Simulation summary

We ran DFT-LDA on tetragonal ZnHg₃Se₄ (I4̄2m, tetragonal) (remark: without LO-TO splitting) and found that its maximum zone-center phonon frequency (no LO-TO splitting) is 216 cm⁻¹.
When CdP2 (Pna21) is calculated with r2SCAN meta-GGA (remark: without LO-TO splitting), the maximum zone-center phonon frequency (no LO-TO splitting) is 464 cm⁻¹. As measured, CdP2 (P43212) has a highest zone-centre phonon of 465.7 cm⁻¹ (single crystal, infrared reflectance).
When cubic AlZn₇ (Fm3̄m, cubic) is calculated with PET-MAD-S 1.6 (machine-learned potential) (remark: without LO-TO splitting), the maximum zone-center phonon frequency (no LO-TO splitting) is 261 cm⁻¹.
We ran GGA-PBEsol on tetragonal Hg₄BeTe₅ (I4̄, tetragonal) (remark: without LO-TO splitting) and found that its maximum zone-center phonon frequency (no LO-TO splitting) is 420 cm⁻¹.
When hexagonal RuMoGe (P6̄m2, hexagonal) is calculated with r2SCAN meta-GGA (remark: without LO-TO splitting), the maximum zone-center phonon frequency (no LO-TO splitting) is 288 cm⁻¹.
We ran GGA-PBEsol on cubic InRu₂Hf (Fm3̄m, cubic) (remark: without LO-TO splitting) and found that its maximum zone-center phonon frequency (no LO-TO splitting) is 192 cm⁻¹.
When monoclinic Pb₄Mg₂S₃Se₃ (Cm, monoclinic) is calculated with GGA-PBEsol (remark: without LO-TO splitting), the maximum zone-center phonon frequency (no LO-TO splitting) is 256 cm⁻¹.
When tetragonal Pt₄Cu (I4/m, tetragonal) is calculated with GGA-PBEsol (remark: without LO-TO splitting), the maximum zone-center phonon frequency (no LO-TO splitting) is 188 cm⁻¹.
When BiSeCl (P63mc) (on the lattice of BiSeBr) is calculated with PET-OMAD-S+D3(BJ) (machine-learned potential) (remark: without LO-TO splitting), the maximum zone-center phonon frequency (no LO-TO splitting) is 209 cm⁻¹.
When hexagonal TaWS₂Se₂ (P6̄m2, hexagonal) is calculated with r²SCAN+D3(BJ) (remark: without LO-TO splitting), the maximum zone-center phonon frequency (no LO-TO splitting) is 417 cm⁻¹.
When rhombohedral NaSbSe₂ (R3̄m, rhombohedral) ((112̄0) in-plane biaxial strain of +1.5%) is calculated with GGA-PBEsol (remark: without LO-TO splitting), the maximum zone-center phonon frequency (no LO-TO splitting) is 187 cm⁻¹.
When MgCdZnS3 (R3m) (+2% uniaxial strain along [11-20]) is calculated with r2SCAN meta-GGA (remark: without LO-TO splitting), the maximum zone-center phonon frequency (no LO-TO splitting) is 362 cm⁻¹.